Simulation summary

r²SCAN gives Cu_Co in YCo2AlC (space group #63) (on 1 of 12 sublattice sites) a lattice constant a of 3.801 Å, a lattice constant b of 10.59 Å, a lattice constant c of 6.795 Å, a mean distance from the doped site to its nearest neighbour of 1.895 Å and a change in volume per atom of 0.587 %.
r²SCAN predicts that Bi_Se (site 2 of 8) in V9Se8 (space group #1) (on 1 of 16 sublattice sites) has a density of states within about 0.4 eV of the Fermi level of 0.631 states/eV per atom.
rVV10 predicts that Sb_Se (site 2 of 4) in In5Ga3Se4S4 (space group #1) (on 1 of 8 sublattice sites) has a substitution energy of 1.70 eV.
r²SCAN gives SrPd2As4 (space group #139) a bulk modulus of 77 GPa.
r²SCAN gives Cd_Hg in HgCrF6 (space group #148) (on 1 of 4 sublattice sites) a lattice constant a of 5.111 Å, a lattice constant c of 14.25 Å, a mean distance from the doped site to its 6 nearest neighbours of 2.237 Å and a change in volume per atom of -0.636 %.
HSE predicts that a (11-20) slab of Al5P3AsSb (space group #160) (4.0 Å thin film) has a calculated band gap of 2.61 eV.
LDA predicts that the (100) surface of NbRh5 (space group Cmmm) (5.7 Å film) (remark: doubtful: it includes the strain energy of another functional's geometry) has a surface energy of 3.28 J/m².
r²SCAN predicts that Mo_Mn in Y2MnPt3Si4 (space group #115) (on 1 of 4 sublattice sites) has a density of states within about 0.4 eV of the Fermi level of 0.364 states/eV per atom, a spin polarisation near the Fermi level of -1.04 %, a net spin moment of the cell of 10.09 μB and a largest spin moment on one atom of 3.677 μB.
HSE predicts that a (100) slab of Pb2Cd2SnSe5 (space group #166) (10.7 Å thin film) has an electron affinity of 4.04 eV.
HSE gives a (010) slab of Ta4W3 (space group #8) (8.0 Å thin film) (remark: doubtful: it includes the strain energy of another functional's geometry) a surface energy of 3.54 J/m².
PET-OMat-S+D3(BJ) (machine-learned potential) predicts that P_Se (site 2 of 2) in Zn4SSe3 (space group #121) (on 1 of 12 sublattice sites) has a substitution energy of 1.55 eV.
r2SCAN+D3(BJ) gives In_Cu (site 1 of 2) in Cu2ZnSnO4 (space group #25) (on 1 of 8 sublattice sites) a spin polarisation near the Fermi level of -24.11 %, a net spin moment of the cell of 2.21 μB and a largest spin moment on one atom of 0.606 μB.
r²SCAN predicts that a (100) slab of Zr2Sb (space group #139) (8.2 Å thin film) has a surface energy of 1.57 J/m².
HSE predicts that Nb4B7C (space group #187) has a density of states within about 0.4 eV of the Fermi level of 0.151 states/eV per atom, a shear modulus (Hill average) of 215.4 GPa, a Young's modulus (Hill average) of 520.1 GPa, a highest zone-centre vibration of the computed cell of 921.0 cm⁻¹, a Poisson's ratio (Hill average) of 0.207 and a longitudinal speed of sound in a polycrystal of 9.360 km/s.
r²SCAN predicts that Sr_Ca in Ca2RhAl3 (space group #166) (on 1 of 8 sublattice sites) has a lattice constant a of 5.530 Å, a lattice constant c of 13.49 Å, a mean distance from the doped site to its 16 nearest neighbours of 3.308 Å and a change in volume per atom of 1.384 %.
PET-MAD-S 1.6 (machine-learned potential) gives Y2RuIn3 (space group #194) (remark: without LO-TO splitting) a highest zone-center phonon of 232 cm⁻¹.
r2SCAN+SOC predicts that Sn substituting for Ga in GaB4P5 (space group R3m) (1 in 4) (remark: doubtful: it includes the strain energy of another functional's geometry) has a substitution energy of 2.77 eV.
r2SCAN+SOC predicts that a (10-10) slab of TaNbN2 (space group #189) (14.6 Å thin film) has a work function of 4.37 eV.
r²SCAN gives ZrPt4Au4 (space group #139) a density of states within about 0.4 eV of the Fermi level of 0.309 states/eV per atom.
LDA gives a (0001) slab of TaIr3 (space group #166) (4.5 Å thin film) a density of states within about 0.2 eV of the Fermi level of 1.151 states/eV per atom.
HSE gives Cd substituting for Nb in D022 NbAl3 (space group I4/mmm) (6.25% Cd) a density of states within about 0.4 eV of the Fermi level of 0.156 states/eV per atom.
vdW-DF gives neutral v_Al in BaAgAlH6 (space group #216) (cell size N_atoms = 36) a density of states within about 0.4 eV of the Fermi level of 0.145 states/eV per atom.
rev-vdW-DF2 gives a neutral Sr vacancy in SrAu3Ag2 (space group P6/mmm) (36-atom cell, from the pure elements) (remark: doubtful: it includes the strain energy of another functional's geometry) a formation energy of 2.80 eV.
PET-MAD-S 1.6 (machine-learned potential) predicts that InAl5Sb2As4 (space group #6) has a volume of 25.9 Å³ per atom.
SOGGA gives neutral Se_S (site 2 of 4) in CdZnSSe (space group #6) (cell size N_atoms = 32) a calculated widest gap near the Fermi level of 0.726 eV and a calculated gap between filled and empty levels of 0.726 eV. In experiments on Cd0.5Zn0.5S0.5Se0.5 (wurtzite, P63mc), the band gap is 2.43 eV (film, 300 K, optical transmission).
r²SCAN predicts that Cs2KNa3I6 (space group #8) has an electron effective mass of 0.34 electron masses.
r²SCAN gives neutral In_Ti in Ti6PtIn (space group #200) (pure-element reservoirs, 32-atom supercell) a formation energy of 0.50 eV.
r²SCAN gives Fe_Ni in CoNi2Ga6 (space group #164) (on 1 of 8 sublattice sites) a lattice constant a of 4.001 Å, a lattice constant c of 9.653 Å, a mean distance from the doped site to its 8 nearest neighbours of 2.477 Å and a change in volume per atom of 0.596 %.
HSE gives a (110) slab of MgZrCo2 (space group #225) (6.5 Å thin film) a work function of 3.92 eV.
HSE12+SOC gives Pt2SSe2Te (space group #4) a calculated smallest direct gap of 2.021 eV.
r2SCAN+D3(BJ) predicts that RbVOI4 (space group #12) has a calculated band gap of 0.00 eV.
HSE gives Ga_Al (8-fold site) in Y3Ru2Al9 (space group #71) (on 1 of 18 sublattice sites) a density of states within about 0.4 eV of the Fermi level of 0.309 states/eV per atom.